* Cd2InAlO5 in P63/mmc, hexagonal: r2SCAN formation enthalpy -1.9 eV per atom
* Al2NP in P-6m2: PBEsol (remark: doubtful: it includes the strain energy of another functional's geometry) formation enthalpy 0.0 eV per atom
* VWO5 in Amm2, orthorhombic: MACE-MPA-0 (machine-learned potential) volume 13 A^3/atom
* Ca2TiSiO6 in P4/mmm, -0.5% uniaxial strain along [110]: SevenNet-l3i5+D3(BJ) (machine-learned potential) volume 10 A^3/atom; vs experiment: unstrained Ca2TiSiO6 (Fm-3m): volume = 10.17 Å³/atom (diffraction)
* ScCu2GaO4 in P312: PBE theoretical lowest direct bandgap 1.591 eV
* Pd3Ir in Pm-3m, cubic: SevenNet-l3i5 (machine-learned potential) formation enthalpy 0.2 eV per atom
* HFeO2 in P-1, triclinic: LDA (VWN) net spin moment 0.0 μ_B/atom
* CdMnSb2 in P4/nmm: PBEsol mass per unit volume 7.587 g/cm³, average nearest-neighbour interatomic distance 2.857 Å, lattice constant a 4.224 Å, average of the 12 shortest interatomic distances from the Cd site 3.214 Å
* InSe (indium monoselenide) in R3m, rhombohedral: MACE-MPA-0+D3(BJ) (machine-learned potential) volume 30 A^3/atom
* Hf2Ta3WC6 in Cm, monoclinic, ε_biax = +2% in the (001) plane: SevenNet-0 (machine-learned potential) strain energy 10.82 meV per atom, average in-plane stress (tensile positive) 7.506 GPa
* Ta2W in Fmmm, orthorhombic, -0.75% axial strain in the [100] direction: PBEsol+SOC electronic DOS in a window of about ±0.2 eV centered on the Fermi energy 0.923 states/eV per atom, ⟨v_F⟩ 5.508 10⁵ m/s
* ordered Sn0.75Si0.25O2 in Immm, orthorhombic, ordered Imm2 structure: rigid-ion Morse (force field) ΔE vs. Immm order 0.000 meV per atom
* fluorite-type SiO2 in Fm-3m: non-SCC DFTB (tight binding) energy per atom referenced to the P63/mmc structure 1567 meV per atom
* pyrargyrite silver thioantimonite: HSE06@PBE theoretical VBM–CBM gap 1.2 eV; vs experiment: band gap = 1.9 eV (approximate)
* MoNbN2 in P3m1: MACE-MPA-0 (machine-learned potential) volume 13 A^3/atom
* Ba2ZrPbO6 in P4/mmm, at 8 GPa: PBEsol lattice constant a 5.878 Å, lattice parameter c 4.177 Å, mass per unit volume 7.698 g/cm³, average nearest-neighbour interatomic distance 2.234 Å, average of the 6 shortest interatomic distances from the Pb site 2.107 Å
* Zn2SSe in P3m1, +2% biaxial strain in the (0001) plane: LDA strain energy 7.512 meV per atom, average in-plane stress (tensile positive) 2.901 GPa
* CsKO in F-43m, cubic: MACE-MPA-0 (machine-learned potential) (remark: without LO-TO splitting) highest-frequency Γ mode without LO–TO splitting 136 cm-1
* Sn2GeSe6, sheet: PBEsol m_e* 0.29 m_e
* V2WCN2 in Amm2, orthorhombic: PBEsol electronic DOS in a window of about ±0.2 eV centered on the Fermi energy 0.148 states/eV per atom
* CaTiO3 in Pm-3m, on the lattice of SrTiO3: PBE frequency of the lowest Γ-point optical mode (negative values denote imaginary frequencies) -181.2 cm-1, average electronic part of the relative permittivity 6.407; vs experiment: unstrained CaTiO3 (perovskite, Pnma): electronic permittivity = 6.3
* ZrNbO4 in P4/mmm, +0.8% uniaxial strain along [001]: PET-OMat-S (machine-learned potential) volume 11 A^3/atom
* HfAlB4 in Pmmm, orthorhombic: RPBE (remark: doubtful: it includes the strain energy of another functional's geometry) formation enthalpy -0.4 eV per atom
* face-centered cubic aluminum, ε_biax = -1.2% in the (110) plane: LDA (remark: doubtful: it includes the strain energy of another functional's geometry) strain energy -1.400 meV per atom